* Sr2PtCd (R3m): HSE06 hybrid DFT volume 36.8 Å³/atom
* tetragonal GaIn2PSb2 (I-4m2, tetragonal): DFT-LDA volume 28.7 Å³/atom
* NiFe6Ge6 (Immm): MACE-MPA-0 (machine-learned potential) volume 13.4 Å³/atom
* cubic Ni7Ta (Fm-3m, cubic): r2SCAN meta-GGA volume 11.3 Å³/atom
* trigonal Ga2Co3Mn (P-3m1, trigonal), +2.4% uniaxial strain along [1-100]: MACE-MPA-0 (machine-learned potential) volume 12.0 Å³/atom
* Cu4Ni (I4/mmm): DFT (PBEsol) volume 11.1 Å³/atom
* monoclinic HfAg2S2Se (C2/m, monoclinic), +1% uniaxial strain along [010]: HSE06 hybrid DFT volume 23.2 Å³/atom
* tetragonal AgPdHf (I4mm, tetragonal): MACE-MPA-0 (machine-learned potential) volume 18.0 Å³/atom
* cubic ordered ZrAs0.25P0.75 (Pm-3m, cubic): DFT (PBEsol) volume 18.4 Å³/atom
* trigonal Al5InPAs5 (P3m1, trigonal): SevenNet-0 (machine-learned potential) volume 24.0 Å³/atom
* monoclinic Pd4FeMn3 (P2/m, monoclinic), -1% biaxial strain in the (001) plane: DFT (PBEsol) volume 13.9 Å³/atom
* Cd2HgZnS4 (Pm), +3% biaxial strain in the (001) plane: Stillinger-Weber (force field) volume 24.4 Å³/atom
* orthorhombic AlPd2 (Pnma, orthorhombic): EAM (force field) (remark: doubtful: it relaxed to a cell whose proportions differ from the given one's by over 8%) volume 15.3 Å³/atom
* Ba2RuFeO6 (Fm-3m): DFT (PBEsol) volume 12.6 Å³/atom
* tetragonal Ga2AsBi (I-42d, tetragonal), at 1.5 GPa: WC volume 26.3 Å³/atom
* cubic AlPdLi2 (F-43m, cubic): PET-OMat-S (machine-learned potential) volume 14.2 Å³/atom; vs observed: volume = 13.72 Å³/atom (diffraction)